At the DFT-r2SCAN level, Mg2HgCdS4 (I-42m) shows a formation energy per atom of -1.07 eV/atom.
At the DFT-r2SCAN level, B2Li2Na2O5 (Cmcm) shows a formation energy per atom of -2.39 eV/atom.
According to DFT-r2SCAN, iridium ditelluride (C2/m) has a formation energy per atom of -0.34 eV/atom.
At the DFT-r2SCAN level, Be2Mn (P63/mmc) shows a formation energy per atom of -0.24 eV/atom.
At the DFT-r2SCAN level, HfPd (Cmcm) shows a formation energy per atom of -0.68 eV/atom. In the lab, it shows a formation enthalpy of -134.8 kJ/mol (high-temperature mixing calorimetry at 1400 K).
According to r²SCAN+rVV10, gray elemental selenium has a formation energy per atom of 0.00 eV/atom. Measurements on Se (amorphous) find a formation enthalpy of 1.2 kcal/mol (298 K, glassy).
At the r²SCAN+U level, CuFeO6Pb2Sr2 (Pnc2) shows a formation energy per atom of -1.94 eV/atom.
At the DFT-HSE06 level, GaNOZn (Pca21) shows a formation energy per atom of -1.05 eV/atom.
At the DFT-r2SCAN level, Co8CuHf3 (R3m) shows a formation energy per atom of -0.20 eV/atom.
According to DFT-r2SCAN, O8Pb3Sn (Immm) has a formation energy per atom of -1.18 eV/atom.
According to r²SCAN+U, Nb3O6Ti (R-3) has a formation energy per atom of -2.84 eV/atom.
According to DFT-r2SCAN, Ho5S7 (C2/m) has a formation energy per atom of -2.40 eV/atom.